HO2PbV (space group P4/mmm) by rSCAN -> theoretical band gap 0.44 eV
MAX-phase CGaMo2, uniaxially strained by -2.4% along [0001] by LDA+SOC -> theoretical band gap 0.00 eV [observed: unstrained CGaMo2 (P63/mmc): band gap = 0 eV (a metal, no gap)]
Rb3CoH6 (space group Fm-3m), +2.4% biaxial strain in the (111) plane by B1WC -> theoretical band gap 3.81 eV
AlIn5As6 (space group P31m), on the lattice of AlIn5Sb6 by B1WC (remark: doubtful: the run may have ended in a false, metastable or unconverged electronic or spin state) -> theoretical band gap 0.35 eV
layered perovskite MoO4Sr2 by rMGGAC -> theoretical band gap 0.00 eV [observed: band gap = 0 eV (a metal, no gap)]
Ag3Co12Pd (space group P-6m2) by r²SCAN -> theoretical band gap 0.00 eV
CrMo2N4Ti (space group Imma), lattice fixed to that of Hf2TiCrN4 by PBEsol+DMFT -> theoretical band gap 0.00 eV
Bi4Br2Ru (space group I4/m), +3% equibiaxial strain in (110) by HSE06+D3(BJ) (remark: doubtful: the cells may differ in a second way, such as a distortion that only some of them made, so their differences needn't come from the stated change) -> theoretical band gap 1.15 eV